DFT results

According to r2SCAN, Y5Mg7Ga4Si2 in Pmm2 has a volume of 22 Å³/atom.
At the PBE level, LaB₁₂ in Fm3̄m shows a volume of 9 Å³/atom.
At the r2SCAN level, Gd₂MgPd₂ in P4/mbm shows a density of 8.07 g/cm³, an energy above competing phases of 4 meV/atom, a cohesive energy of 4.31 eV/atom and a states at Fermi level of 0.63 per eV per atom.
According to r2SCAN, C14 CaMg₂ has a shear modulus of 23 GPa and a Young's modulus of 55 GPa. As measured, CaMg2 (P63/mmc) has a shear modulus of 21.3 GPa (single crystal, Hill average of measured single-crystal elastic constants).
According to HSE06, Tl₄Nb₄O₁₃ in R3m has a formation energy of -2.0 eV/atom.
According to PBE, Ti₄NH₃ in Pm3̄m has a formation energy of -0.7 eV/atom.
At the r2SCAN level, RaBaPb₂O₆ in Imm2 shows a formation energy of -1.9 eV/atom.
According to r2SCAN, Li₈SnO₆ in R3̄ has a volume of 9 Å³/atom. In experiments on Li8SnO6 (R-3), the volume is 8.77 Å³/atom (diffraction).
According to r2SCAN, Fe5O8 in F-43m has a density of 4.69 g/cm³, an energy above competing phases of 167 meV/atom, a cohesive energy of 5.00 eV/atom and a states at Fermi level of 0.22 per eV per atom.
At the r²SCAN+rVV10 level, Cs₃Ni₂I₇ in Cm shows a volume of 50 Å³/atom.
According to r2SCAN, LiBaAsP₆ in P2₁/m has a magnetic moment of 0.0 μB/atom.
According to PBE, BiVO₄ in P321 has a volume of 23 Å³/atom. In the lab, BiVO4 (Pbcn) shows a volume of 13.51 Å³/atom (diffraction).
According to r2SCAN, Li₂PtPb in F4̄3m has a density of 10.27 g/cm³, an energy above competing phases of -30 meV/atom, a cohesive energy of 3.43 eV/atom and a states at Fermi level of 0.33 per eV per atom.
At the r2SCAN level, ScNiAl₅Si₃ in R3m shows a computed band gap of 0.0 eV.
According to PBE, KMnBi in P4/nmm has a magnetic moment of 0.0 μB/atom.
According to r²SCAN+rVV10, CsLuO₂ in R3̄m has a formation energy of -2.9 eV/atom.
At the HSE06 level, MgZrS₂ in P6₃/mmc shows a computed band gap of 0.5 eV.
According to r2SCAN, Gd₂Ir₃Si₅ in Ibam has a formation energy of -1.0 eV/atom.
At the r2SCAN level, LuMn₄Ge₂ in P4₂/mnm shows a largest atomic moment of 3.55 μB, a magnetisation of 0.00 T, a size of the spin polarisation at Fermi level of 0.0 % and a lead of parallel spins over the best other order of -217 meV per magnetic atom.
At the r2SCAN level, Be₅(BF₄)₂F₈ in P4̄ shows a magnetic moment of 0.0 μB/atom.
At the HSE06 level, LiBi₂GaO₄F₂ in P2/c shows a magnetic moment of 0.0 μB/atom.
At the r2SCAN level, NbReOs₂ in Cmcm shows a magnetic moment of 0.0 μB/atom.
According to rev-vdW-DF2, Y₂Zr₄CN₂ in P3̄m1 has a density of 6.05 g/cm³, an energy above competing phases of 89 meV/atom and a states at Fermi level of 0.71 per eV per atom.
According to r2SCAN, Na₃NiCo₂O₆ in C2/m (remark: the magnetic order is undecided) has a largest atomic moment of 0.92 μB, a magnetisation of 0.00 T and a lead of parallel spins over the best other order of 0.0 meV per magnetic atom.